At the PBE level, wolframite-type WMnO₄ (remark: without LO-TO splitting) shows a top optical phonon of 789 cm-1. As measured, it has a highest zone-centre phonon of 885 cm⁻¹ (Raman scattering).

At the HSEsol level, YCl₃ (space group C2/m) shows a volume of 32.8 Å³/atom. Experimentally, it has a volume of 31.05 Å³/atom (diffraction).

According to PBE, B3 BeSe has a lattice constant a of 5.186 Å. When BeSe (F-43m) is measured, a = 5.139 Å (sphalerite, 298 K).

According to PBEsol, siderite (FeCO₃) (space group R3̄c) has an energy of formation of -1.20 eV/atom. In the lab, it shows a formation enthalpy of -740.6 kJ/mol (298 K).

At the r2SCANh level, ZnBi₂B₂O₇ (space group Pba2) shows a bulk modulus of 104 GPa.

At the MS2 level, SrSeO₄ (space group P2₁/c) shows an energy of formation of -1.77 eV/atom. Measurements on it find a formation enthalpy of -1.974 eV/atom (298 K).

At the r2SCAN+D3 level, Ho₂Ba₃P₄S₁₆ (space group Pbcn) shows a lattice constant a of 19.075 Å, a lattice constant b of 10.231 Å and a lattice constant c of 12.572 Å. In the lab, it shows a = 19.088, b = 10.248, c = 12.565 Å (293 K, diffraction, on the paper's own axes).

At the PBE+U level, Ca3Fe2Si3O12 (space group Ia-3d) shows a volume of 11.3 Å³/atom. When it is measured, the volume is 10.94 Å³/atom (100 K, diffraction).

At the PBEsol level, Cu₂Cs₃I₅ (space group Pnma) shows a volume of 41.0 Å³/atom. In experiments on it, the volume is 42.57 Å³/atom (diffraction).

At the rVV10 level, chalcopyrite GaCuSe₂ shows a longitudinal speed of sound of 4.26 km/s, a transverse speed of sound of 2.26 km/s and a Debye temperature of 261 K. In experiments on it, the Debye temperature is 275 K (chalcopyrite).

According to HSE06, 1T-PtS₂ (space group P3̄m1) (remark: it relaxed far from the starting structure) has a computed band gap of 2.31 eV. In the lab, it shows a band gap of 0.7 eV (powder, quoted from Hulliger).

According to B3LYP, LiCu3TiS4 (space group P-43m) (on the r2SCAN structure) has a computed least direct gap of 3.38 eV.

According to vdW-DF3-opt2, gamma-Ge3N4 (space group Fd-3m) has a volume of 10.1 Å³/atom.

According to r2SCAN+rVV10, V₄O₇ (space group P1̄) has a cohesive energy of 6.33 eV per atom. In the lab, V4O7 (P-1) shows a cohesive energy of 6.0567 eV per atom (triclinic, 0 K).

At the HSE06+D3 level, EuF2 (space group Fm-3m) shows an isotropic shear modulus of 33.2 GPa, an isotropic Young's modulus of 86.9 GPa, an isotropic Poisson's ratio of 0.307, an elastic constant C11 of 124 GPa, an elastic constant C12 of 50.4 GPa and an elastic constant C13 of 50.4 GPa. In experiments on EuF2 (Fm-3m), the shear modulus is 30.81 GPa (fluorite, 300 K, Hill average, ultrasonic pulse), the Poisson's ratio is 0.294 (fluorite, single crystal, 300 K, Hill average of single-crystal constants, ultrasonic pulse), the C11 is 121.6 GPa (fluorite, single crystal, 77 K, ultrasonic) and the C12 is 43.4 GPa (fluorite, single crystal, 300 K, ultrasonic).

According to BLYP, antifluorite Na2S (space group Fm-3m) has an elastic constant C33 of 52.2 GPa, an elastic constant C44 of 17.2 GPa and an elastic constant C66 of 17.2 GPa. Measurements on it find a C44 of 21.3 GPa (antifluorite).